DFT results

[GGA-PBEsol] AgPd2Sn2 (No. 164): energy of formation = -0.41 eV/atom
[PET-MAD-S 1.6 (machine-learned potential)] InGa2AlSb4 (P3m1): energy of formation = -0.22 eV/atom
[DFT-LDA] Ba2CsO5Ta (No. 71) (remark: doubtful: it includes the strain energy of another functional's geometry): energy of formation = -2.99 eV/atom
[r2SCAN+SOC] Ga5PAs4 (I-4): energy of formation = -0.47 eV/atom
[r²SCAN] GeSe2 (No. 152): energy of formation = -0.22 eV/atom; vs measured: GeSe2 (P21/c): formation enthalpy -102 kJ/mol (by combustion calorimetry in fluorine)
[DFT-LDA] CaSn2 (No. 164): energy of formation = -0.49 eV/atom
[SCAN] Hf2RhRu (No. 225): energy of formation = -0.93 eV/atom
[r2SCAN+SOC] CN3Zr4 (No. 47): energy of formation = -1.76 eV/atom
[HSE] MgMn2O3 (No. 12): energy of formation = -2.18 eV/atom
[HSE] Pd2Zr (No. 139): energy of formation = -0.95 eV/atom
[GGA-PBEsol] AuInLaPd (No. 160): energy of formation = -0.71 eV/atom
[MS-PBEl] Y4Hf3ZrAs4 (C2/m) (remark: doubtful: it includes the strain energy of another functional's geometry): energy of formation = -1.00 eV/atom